{"compound": "Ag2HgSiSe2S2", "space_group": "No. 5", "method": "DD-r2SCANH with spin-orbit coupling", "calculated energy band gap [eV]": 1.4}
{"compound": "ordered CdTe0.5Se0.5", "space_group": "No. 115", "method": "DFT (r2SCAN)", "calculated energy band gap [eV]": 0.9}
{"compound": "LaCuGa3", "space_group": "No. 129", "method": "DFT (r2SCAN)", "calculated energy band gap [eV]": 0.0, "expt.": "LaCuGa3 (I4mm): band gap = 0 eV (a metal, no gap)"}
{"compound": "K2Ga4O7", "space_group": "No. 15", "method": "r2SCAN+rVV10", "calculated energy band gap [eV]": 3.1}
{"compound": "Ca8Y7Bi8SnSe32", "space_group": "C2/m", "method": "HSEsol", "calculated energy band gap [eV]": 0.4}
{"compound": "In17WMo3O36", "space_group": "No. 1", "method": "hybrid DFT (HSE06)", "calculated energy band gap [eV]": 1.1}
{"compound": "Zr2Ir", "space_group": "Fd-3m", "method": "DFT (r2SCAN)", "calculated energy band gap [eV]": 0.0, "expt.": "Zr2Ir (I4/mcm): band gap = 0 eV (a metal, no gap)"}
{"compound": "Y6Bi17RhO36", "space_group": "No. 1", "method": "hybrid DFT (HSE06)", "calculated energy band gap [eV]": 2.3}
{"compound": "Y2Si3O3N4", "space_group": "No. 113", "method": "hybrid DFT (HSE06)", "calculated energy band gap [eV]": 4.1}
{"compound": "Ca2P2Se6", "space_group": "No. 14", "method": "hybrid DFT (HSE06)", "calculated energy band gap [eV]": 3.2}
{"compound": "Ca4N2S", "space_group": "No. 63", "method": "hybrid DFT (HSE06)", "calculated energy band gap [eV]": 1.9}
{"compound": "ZrTiInN", "space_group": "P63mc", "method": "hybrid DFT (HSE06)", "calculated energy band gap [eV]": 0.0}
{"compound": "Sc7NbN8", "space_group": "Fm-3m", "method": "hybrid DFT (HSE06)", "calculated energy band gap [eV]": 0.0}
{"compound": "ZnSb2O6", "space_group": "No. 136", "method": "hybrid DFT (HSE06)", "calculated energy band gap [eV]": 2.7, "expt.": "band gap = 3.38 eV (tri-rutile, single crystal, optical absorption)"}
{"compound": "ScMoO4", "space_group": "No. 2", "method": "DD-r2SCANH with spin-orbit coupling", "calculated energy band gap [eV]": 2.1}
{"compound": "CaCu3Ga2", "space_group": "No. 191", "method": "r2SCAN+rVV10", "calculated energy band gap [eV]": 0.0}
{"compound": "walstromite (BaCa2Si3O9)", "method": "hybrid DFT (HSE06)", "calculated energy band gap [eV]": 6.5}
{"compound": "SrSiTeO6", "space_group": "No. 149", "method": "HSE06+D3", "calculated energy band gap [eV]": 5.7}
{"compound": "MnNi12Sb3", "space_group": "No. 123", "method": "DFT (r2SCAN)", "calculated energy band gap [eV]": 0.0}
{"compound": "ilmenite NaSbO3", "space_group": "R-3", "method": "hybrid DFT (HSE06)", "calculated energy band gap [eV]": 4.8, "expt.": "band gap = 3.6 eV (ilmenite)"}
{"compound": "Dy2TeS2", "space_group": "No. 71", "method": "DFT (r2SCAN)", "remark": "4f levels left out", "calculated energy band gap [eV]": 2.2}
{"compound": "ZnGaON", "space_group": "Pca21", "method": "hybrid DFT (HSE06)", "calculated energy band gap [eV]": 2.7}
{"compound": "Ba8La15CrO32", "space_group": "No. 166", "method": "hybrid DFT (HSE06)", "calculated energy band gap [eV]": 4.2}
{"compound": "MgO", "system": "start: r²SCAN", "method": "GW (G₀W₀@r2SCAN)", "calculated energy band gap [eV]": 8.1, "expt.": "band gap = 7.8 eV (rock-salt, approximate)"}
{"compound": "CaAg2Se2", "space_group": "P-3m1", "method": "r2SCANh", "calculated energy band gap [eV]": 1.6}
{"compound": "Cu2ZnGeTe2S2", "space_group": "No. 5", "method": "hybrid DFT (HSE06)", "calculated energy band gap [eV]": 1.1}
{"compound": "(NH4)8Sn(TeBr6)3Br6", "space_group": "Pm-3m", "method": "HSE06+D3", "calculated energy band gap [eV]": 2.3}
{"compound": "CaLaAlO4", "space_group": "No. 63", "method": "hybrid DFT (HSE06)", "calculated energy band gap [eV]": 4.8}
{"compound": "Ge2SiAs3", "space_group": "No. 12", "method": "r2SCAN+rVV10", "calculated energy band gap [eV]": 0.7}
{"compound": "half-Heusler LuPtSb", "space_group": "F-43m", "method": "DFT (r2SCAN)", "remark": "without spin-orbit coupling", "calculated energy band gap [eV]": 0.1}
{"compound": "Ba3GaN3", "space_group": "No. 176", "method": "DFT (r2SCAN)", "calculated energy band gap [eV]": 0.6}
{"compound": "Na2SiO3", "space_group": "No. 36", "method": "hybrid DFT (HSE06)", "calculated energy band gap [eV]": 5.7}